Simulation summary

Q: What does PBEsol give for rhombohedral SnPbSe₂ (R-3m, No. 166)?
A: The volume is 27.4 Å^3/atom.

Task: estimate the SCAN result for CuAu-ordered GaAlN₂ (-1% biaxial strain in the (001) plane).
Answer: volume 10.9 Å^3/atom

Q: What does PBE give for Hf2NbO6 (P-3m1) (-3.6% uniaxial strain along [0001])?
A: The volume is 10.7 Å^3/atom.

Q: What does PBE give for rhombohedral RbLuPI (R3m, No. 160) (at 4 GPa)?
A: The volume is 29.8 Å^3/atom.

Task: estimate the PET-OMat-S (machine-learned potential) result for orthorhombic CoPd₂Ni₃ (Amm2, No. 38) (-2.4% biaxial strain in the (001) plane).
Answer: volume 12.2 Å^3/atom

Q: What does PET-OMAD-S (machine-learned potential) give for trigonal Co₂ZrSi₆ (P-3m1, No. 164) (-1% biaxial strain in the (11-20) plane)?
A: The volume is 14.2 Å^3/atom.

In experiments on SrSnO3 (Pnma) at ambient pressure, the volume is 13.07 Å³/atom (diffraction).
Q: What does PBE give for cubic SrSnO₃ (Pm-3m, No. 221) (at 7.5 GPa)?
A: The volume is 13.3 Å^3/atom.

Task: estimate the SevenNet-l3i5 (machine-learned potential) result for monoclinic Zn₆GaAl₃O₁₂ (Cm, No. 8).
Answer: volume 11.1 Å^3/atom

Task: estimate the PBEsol result for RhAl7 (Pmmm).
Answer: volume 15.2 Å^3/atom

When MnPtSn (F-43m) is measured, the volume is 20.47 Å³/atom (diffraction).
Task: estimate the PBE result for half-Heusler MnPtSn (F-43m).
Answer: volume 20.0 Å^3/atom

As measured, Ru (P63/mmc) has a volume of 13.55 Å³/atom (diffraction).
Q: What does SevenNet-0 (machine-learned potential) give for cubic Ru (Fm-3m, No. 225)?
A: The volume is 13.9 Å^3/atom.

Q: What does rigid-ion Morse (force field) give for monoclinic GeSi₂O₆ (C2, No. 5) (-0.8% biaxial strain in the (100) plane)?
A: The volume is 13.6 Å^3/atom.